With DFT (r2SCAN), we obtain for La5Cu4AuAl15 (I4mm) a B_0 of 87 GPa.

With DFT (r2SCAN), we obtain for Sc3RhZn (Cmcm) a B_0 of 87 GPa.

Calculations on Ni2PdPt2 (C2/m) with DFT (r2SCAN) yield a B_0 of 213 GPa.

With DFT (r2SCAN), we obtain for CaMgPd (Pnma) a B_0 of 55 GPa.

With r²SCAN+rVV10, we obtain for AgAuAl2Te4 (I-42m) a B_0 of 54 GPa.

With DFT (r2SCAN), we obtain for Sc4ZrCo5 (P4/mmm) a B_0 of 107 GPa.

With DFT (r2SCAN), we obtain for Sc4RuPd3 (P4/mmm) a B_0 of 128 GPa.

With r²SCAN+rVV10, we obtain for Ag2MgTiSe4 (I-4) a B_0 of 54 GPa.

Calculations on C20H18CdN2O10 (P-1) with r²SCAN+rVV10 yield a B_0 of 21 GPa.

Calculations on palmierite-type strontium phosphate with DFT (r2SCAN) yield a B_0 of 96 GPa. Measurements on Sr3(PO4)2 (R-3m) find a bulk modulus of 89.5 GPa (powder, room-temperature synchrotron XRD in multianvil press to 20 GPa).

With r²SCAN+rVV10, we obtain for SbAs3 (R-3m) a B_0 of 39 GPa.

Calculations on Cs3InBi2 (Ibam) with r²SCAN+rVV10 yield a B_0 of 11 GPa.

Calculations on SrAu2SnS4 (I222) with r²SCAN+rVV10 yield a B_0 of 33 GPa.

Calculations on NaNi(SO4)F (C2/c) with r²SCAN+U yield a B_0 of 75 GPa.

Calculations on C12H19NO4 (P2_1) with r²SCAN+rVV10 yield a B_0 of 17 GPa.

Calculations on MgMnP2O7 (P-1) with r²SCAN+U yield a B_0 of 48 GPa.

Calculations on Sr2Co3 (P-3m1) with r²SCAN+rVV10 yield a B_0 of 41 GPa.

Calculations on Pd2RhSn (P4/mmm) with DFT (r2SCAN) yield a B_0 of 184 GPa.

With DFT (r2SCAN), we obtain for ScPt6Cu (P4/mmm) a B_0 of 229 GPa.

With DFT (r2SCAN), we obtain for Cu6ZnGa2 (C2/m) a B_0 of 142 GPa.

Calculations on barium pyroborate (P2_1/c) with DFT (r2SCAN) yield a B_0 of 61 GPa.

Calculations on Hf2CrB6 (P6/mmm) with DFT (r2SCAN) yield a B_0 of 241 GPa.

With DFT (r2SCAN), we obtain for CaCuAl (Pnma) a B_0 of 62 GPa.

With DFT (r2SCAN), we obtain for Sc3Rh7P4 (C2/m) a B_0 of 194 GPa.